## Ca2MgSi2O7 (P-421m)
r2SCAN0 results
theoretical band gap: 7.46 eV
experiment: optical gap 7.0 eV (roughly, between 10 K and room temperature, from the excitation spectra of Eu²⁺)

## black orthorhombic cesium lead iodide, based on the r²SCAN-rVV10 crystal structure
G0W0@PBE results
theoretical band gap: 2.83 eV

## hexaindium heptasulfide (P2_1/m)
vdW-DF3-opt2 results
theoretical band gap: 0.10 eV
experiment: band gap 0.93 eV (optical band-edge spectroscopy)

## α-cobalt orthosilicate
optB88-vdW results
theoretical band gap: 0.12 eV

## beta-lead dioxide (P4_2/mnm)
HSE06, corrected for spin-orbit coupling results
theoretical band gap: 0.29 eV
experiment: optical gap 1.7 eV (β)

## bismuthinite (bismuth sulfide) (Pnma)
B3LYP results
theoretical band gap: 2.46 eV
experiment: band gap 1.3 eV (298 K)

## rutile germanium dioxide (P4_2/mnm)
r2SCAN results
theoretical band gap: 2.40 eV
experiment: band gap 4.6 eV (rutile)

## rock-salt sodium fluoride (Fm-3m)
optB86b-vdW results
theoretical band gap: 6.33 eV
experiment: band gap 11.0 eV

## vacancy-ordered double perovskite rubidium hexabromotellurate, based on the r²SCAN-rVV10 crystal structure
B3LYP results
theoretical band gap: 2.82 eV
experiment: band gap 2.19 eV (experimental optical value tabulated in a review)

## Be2(BO3)(OH) (Pbca)
HSEsol results
theoretical band gap: 7.72 eV

## BaHgSe2 (Pmc21), on the r2SCAN+rVV10 structure
PBEsol-1/2 results
theoretical band gap: 1.52 eV
experiment: band gap 1.56 eV (optical diffuse reflectance spectroscopy)

## NaCl-type thulium monotelluride, 4f electrons treated as valence
B3LYP results
theoretical band gap: 1.51 eV
experiment: band gap 0.3 eV (rocksalt)

## KEuSiS4 (P2_1)
HSE06 results
theoretical band gap: 1.11 eV
experiment: band gap 1.72 eV

## half-Heusler niobium iron antimonide
PBEsol results
theoretical band gap: 0.52 eV
experiment: band gap 0.51 eV (at an unstated temperature, from high-temperature transport measurements)

## thallium tetrathiophosphate (Pnma), based on the r²SCAN-rVV10 crystal structure
LC-ωPBE results
theoretical band gap: 6.99 eV
experiment: band gap 2.2 eV (from P K emission and absorption edges, error 0.3 eV, X-ray emission and absorption)

## rock-salt silver bromide
RPBE results
theoretical band gap: 0.92 eV
experiment: band gap 2.5 eV (powder, UV-vis diffuse reflectance)